hybrid DFT (HSE06) predicts that lead molybdenum oxide (PbMoO4) (I41/amd, no. 141) has a computed energy gap of 3.84 eV.
hybrid DFT (HSE06) gives VMg2N3 (Cmc21, no. 36) a computed energy gap of 3.06 eV.
DFT (r2SCAN) gives RbH3ClF3 (R3, no. 146) a computed energy gap of 6.39 eV.
r2SCAN+rVV10 gives K2UGeO6 (P42/m) a computed energy gap of 2.57 eV.
hybrid DFT (HSE06) gives genthelvite (Be3Zn4Si3O12S) a computed energy gap of 5.84 eV.
DFT (r2SCAN) gives NaVO3 (Cc) a computed energy gap of 2.00 eV. In the lab, NaVO3 (C2/c) shows a band gap of 3.1 eV (powder, 295 K, diffuse reflectance).
hybrid DFT (HSE06) gives ZrNiBa2O6 (Fm-3m, no. 225) a computed energy gap of 1.98 eV.
hybrid DFT (HSE06) gives PdCs2At6 (I4/mmm, no. 139) a computed energy gap of 0.57 eV.